Calculated properties

formula & space group & system & experiment & theory & remark & result \\
\hline
trigonal La3LuS6 & #156 & - & - & r2SCAN+SOC & - & energy of formation -2.39 eV per atom \\
Ca2Mg3Pd2 & C2/m & -1% biaxial strain in the (001) plane & - & r2SCAN meta-GGA & - & longest distance from Ca to its first shell of neighbours 3.794 Å; strain normal to the (001) plane 0.996 % \\
cubic Sc3InS & #221 & - & - & LAK & - & energy of formation -0.95 eV per atom \\
rhombohedral BaAuNiGa & #160 & - & - & r2SCAN meta-GGA & - & energy of formation -0.37 eV per atom \\
orthorhombic LaZr3N4 & #65 & - & - & GGA-PBEsol & - & bulk modulus 227 GPa \\
α-TiCr2 & - & biaxially strained by -3% in the (001) plane & - & GGA-PBEsol & without LO-TO splitting & top optical phonon 447 cm⁻¹ \\
tetragonal Fr2MoOI5 & #107 & - & - & HSE06 hybrid DFT & not the ground state & volume 45.5 Å³ per atom \\
monoclinic ZrSe3 & #11 & uniaxial [010] strain of +2% & - & GFN1-xTB (tight binding) & - & lowest optical phonon at the zone centre (negative if imaginary) 45.36 cm⁻¹ \\
Heusler Rh2CuSn & #225 & - & - & GGA-PBEsol & - & resistivity at 300 K 4.9 μΩ cm \\
cubic Ta2MnRu & #225 & - & - & HSE12 & - & lowest optical phonon at the zone centre (negative if imaginary) 140.2 cm⁻¹ \\
orthorhombic AlPt & #51 & lattice parameters set to CoPt values & - & WC & - & density of states within about 0.4 eV of the Fermi level 0.272 states/eV per atom \\
orthorhombic SrCaPt2Zn & #44 & - & - & r2SCAN+rVV10 & - & density of states within about 0.2 eV of the Fermi level 0.401 states/eV per atom \\
triclinic AuInTe2 & #1 & biaxially strained by +0.8% in the (001) plane & - & GGA-PBEsol & - & volume 30.0 Å³ per atom \\
Fe2AlB2 MAB phase & - & - & saturation moment per atom 0.48 μB (2 K, saturation magnetisation) & r2SCAN+SOC & - & net moment 0.60 μB per atom \\
ZnTiPt6 & P4/mmm & - & - & HSE06 hybrid DFT & - & density of states within about 0.2 eV of the Fermi level 0.486 states/eV per atom; shear modulus (Hill average) 97.47 GPa; Young's modulus (Hill average) 258.4 GPa; elastic constant C11 350.8 GPa; elastic constant C12 184.3 GPa; elastic constant C13 201.6 GPa \\
InAlN2 & R-3m & - & Al0.5In0.5N (alloy, wurtzite, P63mc): optical gap 2.56 eV (film, sputtered on sapphire, degenerate n-type 10^20-10^21 cm-3, Burstein-Moss shifted) & GGA-PBEsol & - & theoretical smallest direct gap 2.279 eV \\